Simulation summary

Compound	Symmetry	Case	Functional	Theoretical energy band gap [eV]	lab value
BeCN2	I-42d	at a pressure of 12 GPa	GW (G0W0 from PBEsol)	6.3	-
HfSnS4	P2/m	-	GW (G0W0 from r²SCAN)	1.0	-
Na2Ag2TiSe4	C222	-	DD-r²SCANH+SOC	2.4	-
ordered In0.4Al0.6N	I-4m2	at the lattice parameters of In2Ga3N5	DFT (PBEsol)	0.9	-
MgYZn2Al	I-4m2	-	DFT (PBEsol)	0.0	-
Pt2PdCu3	P4/mmm	-	PBEsol+SOC	0.0	-
ordered Sn0.25Si0.75O2	Cmmm	-	hybrid DFT (HSE06)	5.5	-
Cd5ZnSSe5	R3	-	TASK	2.3	-
La4SnSe3	I4/mmm	-	DFT (LDA)	0.0	-
cubic Ba2BiTaO6	Fm-3m	-	r²SCAN+rVV10	2.9	Ba2BiTaO6 (R-3): band gap 3.2 eV (film, 40 nm, optical absorption)
Ti3Zn2Al	P2/m	-	hybrid DFT (HSE06)	0.0	-
TaNi6Ga	P4/mmm	-	hybrid DFT (HSE06)	0.0	-
half-Heusler TiIrAs	F-43m	biaxially strained by +1% in the (001) plane	PBE0	2.1	-
TiAl2	P6_3/mmc	-	HSEsol+SOC	0.0	-
Pb2SnS2Te	P-3m1	+2.4% uniaxial strain along [0001]	SCAN	0.2	-
HfZr5Al3N3	Cm	-	hybrid DFT (HSE06)	0.0	-